C₅H₁₈N₂O₂₁Se₆V₃ (P1) by r2SCAN+U+rVV10 -> average volume per atom 11 Å³/atom; vs experiment: volume = 10.77 Å³/atom (100 K, diffraction)
CoNi₂Pt₉ (P4/mmm) by r2SCAN -> spontaneous magnetization 0.44 T, spin polarization at the Fermi level -28 %
NaY₃SiS₇ (P6₃) by r2SCAN -> ⟨V_Bader⟩(Na) 7.3 Å^3, ⟨V_Bader⟩(Y) 14.8 Å^3, ⟨V_Bader⟩(Si) 5.4 Å^3, ⟨V_Bader⟩(S) 27.0 Å^3
TlBi3O4Br2 (Amm2) by r2SCAN -> splitting of the top two valence bands 0.71 eV
Eu₃SbO₆ (R3̄) by r2SCAN -> N(EF) 1.20 per eV per atom
CsP₇ (Pbcm) by r2SCAN+rVV10 -> C44 12.7 GPa, C55 9.1 GPa, C66 4.4 GPa
PrBi (Fm3̄m) by r2SCAN+rVV10 -> C11 141 GPa, C12 13.6 GPa, C44 20.9 GPa
Ca2RhIrO6 (C2/m) by r2SCAN -> Ca 3d projected DOS at the Fermi level (states/eV per Ca atom) 0.012, Rh 4d projected DOS at the Fermi level (states/eV per Rh atom) 0.92, Ir 5d projected DOS at the Fermi level (states/eV per Ir atom) 0.34, O 2p projected DOS at the Fermi level (states/eV per O atom) 0.16
Li₂ThSb₂ (P3̄m1) by r2SCAN+rVV10 -> mean atoms-in-molecules (AIM) charge on Li 0.87 e, mean atoms-in-molecules (AIM) charge on Th 1.86 e, mean atoms-in-molecules (AIM) charge on Sb -1.80 e
V₃Ru₃Si₂ (R3m) by r2SCAN -> ΔEf -0.6 eV/atom
CuZn₂AlTe₄ (I4̄2m) by r2SCAN+rVV10 shifted to the HSE06 gap -> n(0) 2.77, high-frequency dielectric constant 7.69, index of refraction at 589 nm 3.08, birefringence in the long-wavelength limit 0.006, 589 nm birefringence 0.001, energy at which direct absorption first reaches 1 per micrometre 2.34 eV
Cu3B7O13I (F-43c) by r2SCAN+U -> I 5p PDOS per atom integrated over occupied states 5.6, VBM-referenced center of mass of the occupied I 5p partial DOS -0.92 eV